Simulation summary

compound	symmetry	case	theory	remark	result	experiment
tetragonal ordered HgCuAs0.75P0.25	I4mm	-	vdW-DF3-opt2	-	computed VBM–CBM gap 0.00 eV	-
half-Heusler TiPdSn	F-43m	-	PBEsol	-	computed minimum direct energy gap 1.245 eV	-
HfZrS4	P2/m	-3% uniaxial strain along [010], other dimensions held	SevenNet-0+D3(BJ) (machine-learned potential)	-	strain energy 7.985 meV/atom; stress along the uniaxial loading direction (positive for tension) -4.055 GPa	-
cubic HfTiMoZn	F-43m	-	r²SCAN	-	volume 16.8 Å^3/atom	-
tetragonal ordered Hf0.5Zr0.5O2	P-421m	-	r²SCAN	-	D_calc 7.265 g/cc; mean distance to the closest neighbouring atom 2.092 Å; a-axis lattice constant 4.853 Å; lattice constant c 6.478 Å; avg. NN distance at the Zr site (6 neighbors) 2.106 Å	-
tetragonal ZrTi2VGe2	P4mm	-	PET-OMat-S (machine-learned potential)	without LO-TO splitting	highest-frequency Γ mode without LO–TO splitting 329 cm^-1	-
orthorhombic NbV4Ge	Cmmm	-	BLYP	doubtful: it includes the strain energy of another functional's geometry	ΔH_mix relative to V5Ge (Cmmm) and Nb5Ge (Cmmm) 39.00 meV/atom	-
cubic Pd2AgZn	Fm-3m	-	PBEsol	-	room-temperature resistivity 3.3 μΩ cm	-
rhombohedral NiB4	R-3m	+1% biaxial strain in the (0001) plane	LDA	-	computed VBM–CBM gap 0.00 eV	-
rhombohedral In	R-3m	-	optPBE-vdW	-	volume 28.4 Å^3/atom	In (I4/mmm): volume 25.49 Å³/atom (diffraction)
Sr4Ir2Pt2CN3	Fmmm	-	r2SCAN+SOC	-	density of states within about 0.4 eV of the Fermi energy 0.282 states/eV per atom	-
hexagonal Mg4IrNiIn2	P-6m2	-	r²SCAN	-	volume 18.9 Å^3/atom	-
tetragonal HfAu2Zn	P4/mmm	-	OFR2	-	formation energy per atom -0.39 eV per atom	-
SbNS2Cl6	Immm	at 1.5 GPa	HSE06+D3	without LO-TO splitting	highest-frequency Γ mode without LO–TO splitting 1587 cm^-1	-
monoclinic V3S3SeTe2	Cm	on the lattice of Mo3S3SeTe2	r2SCAN+D3(BJ)	-	largest single-site spin moment (m_max) 1.030 Bohr magnetons	-
Mn2N	P63/mmc	-	r²SCAN	-	formation energy per atom -0.09 eV per atom	-
tetragonal Na2MnGeS4	I-4	-	PET-OMat-S (machine-learned potential)	-	bulk modulus K 31 GPa	-
monoclinic ordered Ta0.75Nb0.25As0.25Sb0.75	Cm	-	PET-OMAD-S (machine-learned potential)	without LO-TO splitting	highest-frequency Γ mode without LO–TO splitting 267 cm^-1	-
tetragonal HfCo2Au	P4/mmm	-	rVV10	-	density of states within about 0.2 eV of the Fermi energy 0.538 states/eV per atom; mean Fermi velocity ⟨vF⟩ 2.470 10⁵ m/s; spin polarization near the Fermi level -87.05 %; largest single-site spin moment (m_max) 0.598 Bohr magnetons	-
cubic SrLaAuIn	F-43m	-	PBEsol	-	bulk modulus K 51 GPa	-
tetragonal ordered Mg0.5Cd0.5GeP2	I-4	-	HSE06	-	computed VBM–CBM gap 2.15 eV	-
monoclinic CsCu3S2	C2/m	-	r2SCAN0	-	computed VBM–CBM gap 2.72 eV	-
tetragonal TaCuZn2	P4/mmm	-	HISS	-	density of states within about 0.2 eV of the Fermi energy 0.293 states/eV per atom; mean Fermi velocity ⟨vF⟩ 8.186 10⁵ m/s	-
hexagonal Ti2AgPdGa2	P-6m2	-	PET-OMAD-S (machine-learned potential)	-	volume 15.3 Å^3/atom	-
orthorhombic RbTaO3	Cmmm	-	PBEsol	-	elastic-constant Debye temperature TD 429.5 K	-
rhombohedral Hf2ZnN	R-3m	+2.4% biaxial strain in the (0001) plane, other dimensions held	optB86b-vdW	-	density of states within about 0.2 eV of the Fermi energy 0.397 states/eV per atom; strain energy 18.65 meV/atom; mean in-plane stress (negative in compression) 7.838 GPa	-
trigonal CuGeBi	P3m1	-	PET-OMat-S (machine-learned potential)	-	lowest Γ-point phonon frequency excluding acoustic modes (imaginary reported as negative) 66.96 cm^-1	-
tetragonal CaMoO4	I41/amd	-	r²SCAN	-	D_calc 3.696 g/cc; mean distance to the closest neighbouring atom 1.868 Å; a-axis lattice constant 7.374 Å; lattice constant c 6.611 Å; avg. distance from Mo to its 4 NNs 1.769 Å	CaMoO4 (powellite, I41/a): density 4.34 g/cm³ (natural mineral, typical average)
AuAg	C2/m	-	PET-MAD-S 1.6 (machine-learned potential)	-	volume 17.6 Å^3/atom	-
tetragonal Fr2CuF5	P4/mmm	-	PBEsol	-	net spin moment 0.11 μB/atom	-
monoclinic Hf2TiSe4S2	C2/m	-	r2SCAN-L	doubtful: it includes the strain energy of another functional's geometry	formation energy per atom -1.49 eV per atom	-
orthorhombic Ba2CoIr3As4	C222	-	HSE06	-	volume 21.0 Å^3/atom	-